First-principles data

At the DFT-r2SCAN level, Sn3Ge (P-4m2) shows a magnetic moment of 0.00 μB/atom.
At the r2SCAN+rVV10 level, Bi4Sb3Te (P-3m1) shows a modulus of elasticity in shear of 19 GPa and an elastic modulus (E) of 48 GPa.
At the DFT-r2SCAN level, the (101) facet of ZrPbO4 (#88) shows a surface energy per unit area of 1.08 J/m^2.
Experiment gives CuKTe (P63/mmc) a volume of 28.57 Å³/atom (diffraction). According to DFT-HSE06, CuKTe (#194) has a cell volume per atom of 29.3 Å³ per atom.
At the r2SCAN+rVV10 level, the (101) facet of Co7Fe3 (#12) shows a surface energy per unit area of 2.86 J/m^2.
According to r2SCAN+rVV10, the (10-17) facet of InSb3S6 (#160) has a surface energy per unit area of 0.39 J/m^2.
According to DFT-r2SCAN, melilite-type ZnBa2Ge2O7 has a cell volume per atom of 16.2 Å³ per atom.
According to r2SCAN+D4, Th4C3 (#166) (remark: the magnetic order is undecided) has a largest atom-resolved magnetic moment of 0.09 μ_B, a magnetisation μ0M of 0.04 T and a magnitude of the spin polarisation of the Fermi-level density of states of 28 %.
According to DFT-r2SCAN, Co3U2Ge (#194) has a mean interband contribution to Im ε between 800 and 2500 nm of 46.3, a volume-normalized absorption cross-section of a small spherical particle in water, averaged over λ = 700–1350 nm of 2.8 μm² per μm³ and a volume-normalized absorption cross-section of a small spherical particle in water, averaged over λ = 400–700 nm of 9.6 μm² per μm³.
In the lab, LiBr (Fm-3m) shows a volume of 20.81 Å³/atom (diffraction). At the r2SCAN+rVV10 level, rock-salt LiBr shows a cell volume per atom of 20.1 Å³ per atom.
At the r2SCAN+rVV10 level, the (02-21) facet of InAsF6 (#148) shows an ionization energy of 6.68 eV.
At the DFT-r2SCAN level, the (110) facet of L21 AlHfNi2 (no spin) shows a workfunction of 4.10 eV.
According to DFT-r2SCAN, InCu2Gd (#225) has a largest atom-resolved magnetic moment of 7.08 μ_B, a magnetisation μ0M of 0.00 T, a magnitude of the spin polarisation of the Fermi-level density of states of 0.00 % and a min(E_non-FM) − EFM of -15 meV per magnetic atom.
According to DFT-r2SCAN, Li2HfWO6 (R3) has a mass per unit volume of 7.39 g/cc, an energy relative to competing phases of 41 meV atom⁻¹ and an atomization energy per atom of 6.25 eV per atom.
At the r2SCAN+rVV10 level, Bi3Ba4 (#220) shows a mass per unit volume of 6.56 g/cc, an energy relative to competing phases of 22 meV atom⁻¹, an atomization energy per atom of 3.52 eV per atom and a total density of states (TDOS) at EF of 1.05 per eV per atom.
According to DFT-r2SCAN, MgCu2SiSe4 (#121) has a r2SCAN phonon thermal conductivity in the a direction at 300 K from Boltzmann transport theory of 4.96 W m⁻¹ K⁻¹, a component of the lattice thermal conductivity tensor along b at 300 K (DFT-r2SCAN, BTE) of 4.96 W m⁻¹ K⁻¹, a lattice thermal conductivity along [001] at 300 K obtained by solving the BTE with r2SCAN force constants of 4.07 W m⁻¹ K⁻¹, a κ-weighted median phonon MFP (r2SCAN, BTE, 300 K) of 128.7 nm, a κL (avg., isotopically pure, 300 K, r2SCAN-BTE) of 4.74 W m⁻¹ K⁻¹ and a r2SCAN BTE 4ph share of heat-carrying phonon scattering at T = 300 K of 16.2 %.
At the r2SCAN+rVV10 level, the (114) facet of Sn4In3Pd (#139) (remark: perhaps lowered by a distortion) shows a surface energy per unit area of 0.21 J/m^2.
At the r2SCAN, quasi-harmonic to first order level, AlInO3 (#194) shows an axial thermal expansivity (1/c)(dc/dT) at 300 K from the r2SCAN meta-GGA of 2.5 ppm/°C.
At the DFT-r2SCAN level, the (110) facet of Ti2SrBaO6 (#99) shows an ionization energy of 6.32 eV.
According to G0W0@r2SCAN, tetragonal TiBaO3 has a Nv*K* (electrons, G_0W_0) of 2.9, a G₀W₀ conduction-band effective mass in the light-mass direction of 0.49 m₀, a maximum eigenvalue of the G0W0 electron effective mass tensor of 11.47 m₀, an assured n-type complexity factor calculated with G0W0 of 2.5 and an assured conduction-band density of states effective mass in the G0W0 approximation of 1.30 m₀.
According to DFT-r2SCAN, Ba2YCu2CoO7 (Ima2) (wavelength: 633, thickness: 10) has a yellowness (b*) of -2, a CIELAB chroma C*ab of 5, a flat-surface solar absorptance of 76 %, a luminous transmittance in daylight (10 nm film) of 80 %, a spectral width of the hyperbolic region of 0.00 eV and a variation of reflectance R with polarisation at 633 nm of 1 points.
According to DFT-HSE06, Na2GeO3 (#36) has a magnetic moment of 0.00 μB/atom.
At the an index that was given by hand level, Ho3Ni2Sn3 (Cmcm) (gap: HSE06) (remark: with an index that was given by hand) shows a mask's best-focus shift between two pitches of 8.2 nm, an absorber thickness for OD = 3 at λ = 193 nm of 52 nm, a dense L/S contrast of the mask of 94.0 %, a film refractive index at 193 nm of 1.55 and an imaginary part of the film's refractive index at 193 nm of 2.08.
According to Boltzmann equation in r2SCAN+rVV10, with Li's mass set to 107.9, chalcopyrite InLiTe2 (temperature: 300, mass of: Li, mass: 107.9) has an average lattice thermal conductivity at 300 K (BTE, r2SCAN) with the atomic mass of one element changed of 2.54 W m⁻¹ K⁻¹, a maximum directional κL at 300 K from the r2SCAN phonon Boltzmann transport equation with one element's mass modified of 2.98 W m⁻¹ K⁻¹, a smallest principal component of the lattice thermal conductivity tensor at 300 K from the Boltzmann transport equation with r²SCAN and a modified mass for one element of 2.32 W m⁻¹ K⁻¹, a κL,max/κL,min at 300 K (r²SCAN, BTE, mass of one element modified) of 1.29, a κ_lat (avg., isotopically pure, 300 K, r2SCAN-BTE, mass of one element modified) of 2.59 W m⁻¹ K⁻¹ and a r²SCAN BTE mode-averaged phonon linewidth normalized by frequency at 300 K with mass substitution on one element of 1.60 %.